Simulation summary

GGA-PBEsol predicts that a neutral N vacancy (V_N) (next to 4 Ti and 2 Zr) in HfZr3Ti4N4 (Pm) (24-atom cell, chemical potentials of the pure elements) has an E_form of 4.60 eV. SevenNet-l3i5 (machine-learned potential) gives LiO (Pnma) a cell volume per atom of 8.6 Å3/atom. As measured, LiO (P63/mmc) has a volume of 8.37 Å³/atom (diffraction). GGA-PBEsol gives La4Sn3PbO4 (I4mm) a bulk modulus B of 65 GPa. r²SCAN predicts that Cd2Zn8Se3S5Te2 (C2) has a Se–neighbour distance averaged over the 4 closest atoms of 2.459 Å and a S–neighbour distance averaged over the 4 closest atoms of 2.407 Å. HSE predicts that SrO (P6_3/mmc) has a cell volume per atom of 20.2 Å3/atom. Experimentally, SrO (Fm-3m) has a volume of 14.99 Å³/atom (diffraction). WC gives a Mn-for-Mg substitution (Mn_Mg) in chalcopyrite MgSiAs2 (1 in every 10 substituted) a calculated maximum bandgap in the neighbourhood of the Fermi energy of 1.016 eV and a calculated energy gap between occupied and unoccupied states of 1.016 eV. When undoped MgSiAs2 (I-42d) is measured, the band gap is 1.83 eV. PET-OMat-S (machine-learned potential) predicts that InAl4P2As3 (Cm) (remark: without LO-TO splitting) has a highest-frequency Γ mode without LO–TO splitting of 418 cm⁻¹. PET-MAD-S 1.6 (machine-learned potential) gives an I-for-Te substitution (I_Te) in Sr2TeH2 (I4/mmm) (1 in every 9 substituted) an energy of substitution of 0.11 eV. EAM (force field) predicts that Zr4CoPt (P4/mcc) has a bulk modulus B of 130 GPa. HISS gives 15R-ZnS (R3m) a calculated maximum bandgap in the neighbourhood of the Fermi energy of 4.012 eV and a calculated energy gap between occupied and unoccupied states of 4.012 eV. Measurements on ZnS (F-43m) find a band gap of 3.7 eV (295 K, optical transmission). r²SCAN gives W2Mo2GeSi7 (P4mm) a DOS near EF (about ±0.4 eV) of 0.114 states/eV per atom. GGA-PBEsol gives a neutral Pt vacancy (V_Pt) in Ba2PtPdGa6 (R-3m) (40-atom cell, chemical potentials of the pure elements) an E_form of 2.37 eV. LAK predicts that YSc3O6 (Pmn2_1) (remark: doubtful: it includes the strain energy of another functional's geometry) has a formation enthalpy of -3.69 eV/atom. r²SCAN gives a neutral Co vacancy (V_Co) (site 2 of 2) in Co2PdNi (I-4m2) (32-site supercell) a DOS near EF (about ±0.4 eV) of 0.860 states/eV per atom, a spin polarisation near the Fermi level of -69.73 %, a cell spin magnetic moment of 37.81 μB and a maximum atom-resolved spin moment of 2.143 μB. r²SCAN gives a neutral Cs vacancy (10-fold site) in Cs3CdBr5 (I4/mcm) (36-atom cell, from the pure elements) an E_form of 5.29 eV. HSEsol predicts that a slab cut parallel to the (110) plane of Au2Al (approximately 8 Å thick) has a calculated VBM–CBM gap of 0.00 eV. PET-OMAD-S (machine-learned potential) predicts that SrCa2Zn2 (Cmmm) (remark: without LO-TO splitting) has a highest-frequency Γ mode without LO–TO splitting of 173 cm⁻¹. DFT-LDA predicts that a neutral Mg vacancy (V_Mg) in MgPtTe (F-43m) (24-atom cell, chemical potentials of the pure elements) (remark: doubtful: it includes the strain energy of another functional's geometry) has an E_form of 1.83 eV. SevenNet-l3i5 (machine-learned potential) gives a neutral Pt vacancy (V_Pt) (site 2 of 2) in Ru5Pt3 (Cmm2) (ruthenium-rich, 32 atoms/cell) an E_form of 1.32 eV. HISS gives the (100) face of Zr2Sn (Pnma) (slab thickness = 5.9 Å) a DOS near EF (about ±0.2 eV) of 0.755 states/eV per atom. GGA-PBEsol predicts that Sc substituting for Zn in wurtzite ZnTe (P63mc) (1 in 18) (remark: doubtful: the moment doesn't fit the electron count, so bands are partly filled on this k-mesh) has a cell spin magnetic moment of 0.586 μB and a maximum atom-resolved spin moment of 0.312 μB. HSE gives HfNb2Si2 (P4/mbm) a DOS near EF (about ±0.2 eV) of 0.168 states/eV per atom. SevenNet-0 (machine-learned potential) gives an Ag-for-Zn substitution (Ag_Zn) in AuCu4Zn4 (I4/mmm) (1 in every 12 substituted) an energy of substitution of 0.33 eV. HSE predicts that the (010) face of B4P2AsSb (Cm) (slab thickness = 8.4 Å) has a mean NN distance of 1.976 Å, a distance between the top and bottom atomic planes of the slab of 7.545 Å and a shortest nearest-neighbor distance of 1.895 Å. r2SCAN-L predicts that a Sn-for-Sb substitution (Sn_Sb) in In2Al2P3Sb (R3m) (1 in every 4 substituted) (remark: doubtful: it includes the strain energy of another functional's geometry) has an energy of substitution of 0.47 eV. HISS predicts that the (11-20) face of Ti4SnN2O (P-6m2) (slab thickness = 6.1 Å) (remark: doubtful: it includes the strain energy of another functional's geometry) has a γ_surf of 1.85 J m⁻². vdW-DF-C09 predicts that the (001) face of Y2HfO5 (Cmcm) (slab thickness = 5.4 Å) has an E_vac − E_CBM of 1.12 eV. HSE gives a neutral Si vacancy (V_Si) in Ge11Si (Pm) (silicon-rich, 48 atoms/cell) (remark: doubtful: it includes the strain energy of another functional's geometry) an E_form of 3.25 eV. r2SCAN+SOC predicts that the (100) surface of CdHg2SeTe2 (Cmc21) (20.2 Å film) (remark: doubtful: it includes the strain energy of another functional's geometry) has a γ_surf of 0.13 J m⁻². HSE predicts that the (110) face of Ta3V2C5 (I4/mmm) (slab thickness = 8.7 Å) (remark: doubtful: it includes the strain energy of another functional's geometry) has a γ_surf of 1.48 J m⁻². r²SCAN gives a neutral N interstitial (N_i) in Ta5C2N3 (P-6m2) (40-site supercell) a DOS near EF (about ±0.4 eV) of 0.259 states/eV per atom. DFT-LDA gives a Cd-for-Tl substitution (Cd_Tl) in Li2TlI3 (P-4m2) (1 in every 4 substituted) (remark: doubtful) a cell spin magnetic moment of 0.000 μB and a maximum atom-resolved spin moment of 0.000 μB.